Q: What does PET-MAD-S 1.6 (machine-learned potential) give for rhombohedral BaCu2Al (R-3m, #166) (ε_[0001] = +2.25%, uniaxial) (remark: without LO-TO splitting)?
A: The ω_max(Γ) is 307 cm⁻¹.

Task: estimate the N12 result for orthorhombic RhPtAl2 (Cmmm, #65) (remark: without LO-TO splitting).
Answer: ω_max(Γ) 324 cm⁻¹

Q: What does PET-OMat-S (machine-learned potential) give for AgCu2Cl4 (I-4)?
A: The formation energy from the elements is -0.65 eV atom⁻¹.

Q: What does PBEsol give for tetragonal ScTiSi (P4/nmm, #129)?
A: The electronic density of states near the Fermi level (within about 0.2 eV) is 0.865 states/eV per atom, the G_VRH is 51.61 GPa, the E_Hill is 133.7 GPa, the C11 is 142.2 GPa, the C12 is 107.1 GPa and the C13 is 63.44 GPa.

Q: What does HSE06 give for rhombohedral Ba2AgSb (R3m, #160)?
A: The calculated energy gap is 0.92 eV.

Q: What does MACE-MPA-0 (machine-learned potential) give for tetragonal TaNb2Rh3 (P4/mmm, #123)?
A: The K0 is 220 GPa.

Task: estimate the MACE-MPA-0 (machine-learned potential) result for tetragonal LuAgO (P4/nmm, #129).
Answer: cell volume per atom 17.4 Å³ per atom

Q: What does vdW-DF-C09 give for tetragonal Mg2NF (I4_1/amd, #141) (under 5 GPa pressure)?
A: The cell volume per atom is 10.6 Å³ per atom.
In the lab, Mg2NF (I41/amd) at ambient pressure shows a volume of 11.00 Å³/atom (diffraction).